Computed values

According to HSE06, trigonal SSeZr (P$\bar{3}$m1, #164) has a theoretical least direct gap of 2.01 eV. At the HSE06 level, rhombohedral S$_3$Sc$_2$SeZn (R$\bar{3}$m, #166) shows a theoretical least direct gap of 1.27 eV. According to HSE06, tetragonal CuKTe (P4/nmm, #129) has a theoretical least direct gap of 1.76 eV. At the r²SCAN level, monoclinic FKO$_2$Te (Cm, #8) shows a theoretical least direct gap of 3.38 eV. According to HSE06, AgHgAsTe3 (Cc) has a theoretical least direct gap of 1.38 eV. At the PBE level, tetragonal MnS (P4/nmm, #129) shows a theoretical least direct gap of 1.47 eV. According to HSEsol, LiMg2AlTe4 (Pmn21) has a theoretical least direct gap of 3.40 eV, a theoretical band gap with spin-orbit coupling of 2.91 eV, a density of 3.93 g/cm³ and an energy above competing phases of 3 meV/atom. According to HSE06, tetragonal Cl$_4$CsTl$_3$ (P4/mmm, #123) has a theoretical least direct gap of 3.46 eV. According to r²SCAN, trigonal Be$_4$LiPSe$_3$ (P3m1, #156) has a theoretical least direct gap of 1.25 eV. At the HSE06 level, cubic F$_6$Rb$_2$Si (Fm$\bar{3}$m, #225) shows a theoretical least direct gap of 9.58 eV. At the PBE level, EuBeO2 (Cmce) shows a theoretical least direct gap of 0.38 eV. According to HSEsol, orthorhombic Br$_3$Cl$_9$Cs$_4$Sb$_2$ (Cmm2, #35) has a theoretical least direct gap of 1.00 eV and a density of 3.76 g/cm³. At the r2SCAN+rVV10 level, monoclinic Cd$_2$CsSe$_3$ (C2/m, #12) (without spin polarization) shows a theoretical least direct gap of 1.72 eV. According to HSE06, tetragonal CuI$_2$Rb (I$\bar{4}$m2, #119) has a theoretical least direct gap of 3.15 eV. According to HSEsol, cubic AgCs$_3$I$_4$ (I$\bar{4}$3m, #217) has a theoretical least direct gap of 4.07 eV and a density of 4.66 g/cm³. At the HSE06 level, tetragonal CaN$_2$Si (P4$_1$2$_1$2, #92) shows a theoretical least direct gap of 4.45 eV. Experimentally, CaN2Si (orthorhombic, Pbca) has an optical gap of 4.16 eV (powder, diffuse reflection spectrum). At the HSE06 level, rhombohedral CsF$_3$Mg (R$\bar{3}$m, #166) shows a theoretical least direct gap of 9.14 eV. At the r2SCAN+U level, WMoO6 (Pc) shows a theoretical least direct gap of 2.25 eV. According to r²SCAN, cubic Co$_2$Se$_4$Zn (Fd$\bar{3}$m, #227) has a theoretical least direct gap of 0.84 eV. According to HSE06, orthorhombic Ge$_2$O$_5$Sr (Cmce, #64) has a theoretical least direct gap of 4.16 eV, a density of 5.66 g/cm³ and an energy above competing phases of 46 meV/atom. At the HSE06 level, orthorhombic Li$_2$MnOS (Pmma, #51) shows a theoretical least direct gap of 2.96 eV. According to r²SCAN, CsSmPb (P4/nmm) (remark: 4f levels left out) has a theoretical least direct gap of 0.47 eV. At the HSE06 level, Rb3Ag3Sb2 (R-3m) shows a theoretical least direct gap of 1.91 eV. At the PBE level, MnOBr (R-3) shows a theoretical least direct gap of 0.89 eV. At the HSE06 level, hexagonal K$_2$Se$_2$ (P$\bar{6}$2m, #189) shows a theoretical least direct gap of 2.23 eV. At the r2SCAN+U level, MnO (Amm2) shows a theoretical least direct gap of 0.37 eV. At the r2SCAN+U level, HgMnO3 (Pnma) shows a theoretical least direct gap of 0.22 eV. At the r2SCAN+U+rVV10 level, rhombohedral Mo$_2$O$_6$TiV (R3, #146) shows a theoretical least direct gap of 1.04 eV. At the r²SCAN level, orthorhombic F$_5$RbSi (Pna2$_1$, #33) shows a theoretical least direct gap of 8.25 eV. At the HSE06 level, ZnF2 (P42/nmc) shows a theoretical least direct gap of 6.39 eV. Experiment gives ZnF2 (P42/mnm) a band gap of 7.0 eV. At the HSE06 level, triclinic B$_4$F$_{13}$Li (P1, #1) shows a theoretical least direct gap of 11.39 eV. At the HSE06 level, Tl2Hg3Te4 (C2/c) shows a theoretical least direct gap of 1.50 eV. Experimentally, it has an optical gap of 0.9 eV (at an unstated temperature).